Simulation summary

MACE-MPA-0 (machine-learned potential) run on AlBiSc2O6 in R32 (remark: without LO-TO splitting) finished: highest zone-center phonon frequency = 690 cm-1
DFT (PBEsol) run on RuRhNiAl in F-43m (remark: without LO-TO splitting) finished: highest zone-center phonon frequency = 333 cm-1
DFT-LDA run on TaRe in Cmmm, [010] axis strained by +1%, remaining dimensions unchanged (remark: without LO-TO splitting) finished: highest zone-center phonon frequency = 207 cm-1
EAM (force field) run on FePd4 in R-3m (remark: without LO-TO splitting) finished: highest zone-center phonon frequency = 237 cm-1
GFN1-xTB (tight binding) run on hcp Ru in P63/mmc, -1% biaxial strain in the (0001) plane (remark: without LO-TO splitting) finished: highest zone-center phonon frequency = 198 cm-1
PBE+D3(BJ) run on Cd2AsI in R3m (remark: without LO-TO splitting) finished: highest zone-center phonon frequency = 207 cm-1
DFT (PBE) run on CsCl-type cesium auride in Pm-3m (remark: without LO-TO splitting) finished: highest zone-center phonon frequency = 48 cm-1
CHGNet 0.3.0 (machine-learned potential) run on wurtzite silicon carbide, +1.5% (0001) biaxial strain (remark: without LO-TO splitting) finished: highest zone-center phonon frequency = 738 cm-1; vs lab value: unstrained SiC (3C (zinc blende), F-43m): highest zone-centre phonon = 797.5 cm⁻¹ (292 K, FTIR reflectance)
PBE+D3(BJ) run on WS2 in P63/mmc, +2.4% biaxial strain in the (0001) plane, other dimensions held (remark: without LO-TO splitting) finished: highest zone-center phonon frequency = 427 cm-1; vs lab value: WS2 (P63/mmc): highest zone-centre phonon = 438 cm⁻¹ (at 300 K, by infrared reflectance, on a pressed pellet)
DFT (PBEsol) run on α-lithium aluminate, ε_[0001] = +1%, uniaxial (remark: without LO-TO splitting) finished: highest zone-center phonon frequency = 713 cm-1
DFT-LDA run on ordered In0.5Ga0.25Al0.25Sb in P-4m2 (remark: without LO-TO splitting) finished: highest zone-center phonon frequency = 317 cm-1
DFT (PBEsol) run on YScP2 in P4/mmm (remark: without LO-TO splitting) finished: highest zone-center phonon frequency = 337 cm-1
DFT (PBE) run on HfTa3C4 in Pm-3m, +3% (111) biaxial strain, out-of-plane dimension fixed (remark: without LO-TO splitting) finished: highest zone-center phonon frequency = 599 cm-1
DFT (PBE) run on K3Au3Sb2 in R-3m, ε_[0001] = +1.5%, uniaxial (remark: without LO-TO splitting) finished: highest zone-center phonon frequency = 178 cm-1
DFT (PBEsol) run on ScBN2 in P3m1 (remark: without LO-TO splitting) finished: highest zone-center phonon frequency = 1064 cm-1
r2SCAN meta-GGA run on L10 TiGa in P4/mmm, +1.2% biaxial strain in the (001) plane (remark: without LO-TO splitting) finished: highest zone-center phonon frequency = 272 cm-1